First-principles data

Crystal  Symmetry  measured  Functional  Result
ThAgTl  P6<sub>3</sub>mc, No. 186  -  DFT-PBE  net spin moment 0.00 Bohr magnetons per atom
KNaCoO<sub>3</sub>  I4mm, No. 107  -  r²SCAN+U  computed E<sub>gap</sub> 0.56 eV
antiperovskite La<sub>3</sub>SnC  -  -  BEEF-vdW  net spin moment 0.00 Bohr magnetons per atom
Cd<sub>2</sub>Sb<sub>3</sub>Br  C2/c, No. 15  -  r²SCAN+rVV10  E<sub>form</sub> -0.28 eV per atom
CuMnBr<sub>4</sub>  I-4, No. 82  -  r²SCAN+U+rVV10  E<sub>form</sub> -0.75 eV per atom
CsCo2NbO6  C2/m  -  r²SCAN+rVV10  computed smallest direct band-gap energy E<sub>g</sub>,dir 1.96 eV
Cs2CrVCl6  P42/mcm  -  r²SCAN+U  net spin moment 0.10 Bohr magnetons per atom
Yb<sub>3</sub>BiN  Pm-3m, No. 221  -  DFT-PBE  net spin moment 0.00 Bohr magnetons per atom
RbSc(SeO<sub>4</sub>)<sub>2</sub>  P-3, No. 147  -  DFT-r2SCAN  E<sub>form</sub> -1.65 eV per atom
barium cobalt molybdenum oxide (Ba2CoMoO6)  I4/mmm  Ba2CoMoO6 (Fm-3m): ordered moment 2 μB (for Co, 4 K, neutron diffraction)  DFT-r2SCAN  largest local moment 2.58 μB; J<sub>s</sub> 0.00 T; energy advantage of parallel spin alignment over the best alternative arrangement -12 meV per magnetic atom
Hf<sub>3</sub>Ta<sub>3</sub>Pt<sub>7</sub>Sn<sub>7</sub>  R3, No. 146  -  DFT-PBE  density ρ 12.30 g/cm3; E<sub>hull</sub> (compound itself excluded from the hull) 44 meV per atom; atomization energy per atom 5.89 eV per atom; D(E<sub>F</sub>) 0.62 per eV per atom
disilicon dinitride oxide (Si<sub>2</sub>ON<sub>2</sub>)  Cmc2<sub>1</sub>, No. 36  -  AFQMC on cohesion (with the RPA's size correction)  AFQMC cohesive energy 6.23 eV per atom; ratio of the correlation contribution to the total cohesive energy 34 %